{"formula": "SrMgZnGa2", "sg": "I-4m2", "case": "+1.5% biaxial strain in the (110) plane", "xc": "HISS", "volume [Å³ per atom]": 22.7}
{"formula": "SrCaSb₄", "sg": "#2", "case": "-0.5% biaxial strain in the (001) plane", "xc": "PET-OMat-S (machine-learned potential)", "volume [Å³ per atom]": 30.8}
{"formula": "VNb2TaC4", "sg": "Pmmm", "xc": "PET-MAD-S 1.6 (machine-learned potential)", "volume [Å³ per atom]": 10.7}
{"formula": "In₅GaP₄Sb₂", "sg": "#21", "case": "-0.5% uniaxial strain along [010]", "xc": "HSE06", "volume [Å³ per atom]": 27.5}
{"formula": "BiSbO4", "sg": "I41/a", "xc": "r²SCAN+D3(BJ)", "volume [Å³ per atom]": 13.5, "observed": "BiSbO4 (C2/c): volume = 12.86 Å³/atom (293 K, diffraction)"}
{"formula": "ellisite (Tl₃AsS₃)", "xc": "r2SCAN", "volume [Å³ per atom]": 27.7, "observed": "volume = 26.41 Å³/atom (diffraction)"}
{"formula": "Ta₂Ru₂CN", "sg": "#6", "xc": "HSE06", "volume [Å³ per atom]": 12.4}
{"formula": "In₅GaSe₆", "sg": "#8", "xc": "r²SCAN+D3(BJ)", "volume [Å³ per atom]": 28.6}
{"formula": "Cd₂ZrN₂", "sg": "#164", "xc": "PET-OMAD-S (machine-learned potential)", "volume [Å³ per atom]": 14.5}
{"formula": "Cd₂Zn₃S₂Te₃", "sg": "#160", "case": "+2.4% biaxial strain in the (0001) plane", "xc": "Stillinger-Weber (force field)", "volume [Å³ per atom]": 27.5}
{"formula": "Rb₃Na₂I₅", "sg": "#71", "xc": "r²SCAN+D3(BJ)-ATM", "volume [Å³ per atom]": 40.7}
{"formula": "Ti₆Nb₂VZn₃", "sg": "#65", "xc": "PBEsol", "volume [Å³ per atom]": 15.6}
{"formula": "Zn2CuAs", "sg": "Fm-3m", "xc": "LDA", "volume [Å³ per atom]": 14.4}
{"formula": "Hf₃Zn₂In", "sg": "#123", "case": "+1% uniaxial strain along [001]", "xc": "PBEsol", "volume [Å³ per atom]": 18.5}
{"formula": "TaNbRu", "sg": "#69", "xc": "SevenNet-l3i5 (machine-learned potential)", "volume [Å³ per atom]": 17.7}
{"formula": "ZrTaTi₂", "sg": "#225", "xc": "MACE-MPA-0 (machine-learned potential)", "volume [Å³ per atom]": 18.6}